First-principles data

formula; space group; theory; average volume per atom [Å^3/atom]; expt.
CdO; Fm-3m; DFT (PBE); 14; volume = 12.94 Å³/atom (diffraction)
tetragonal Ru2IrCo; I4/mmm, tetragonal; SevenNet-l3i5 (machine-learned potential); 13; -
orthorhombic Al2Ga2Sb3Bi; Pmm2, orthorhombic; DFT (r2SCAN); 30; -
monoclinic Bi2Sb2SeS3Te2; Pm, monoclinic; PBE+D3(BJ); 28; -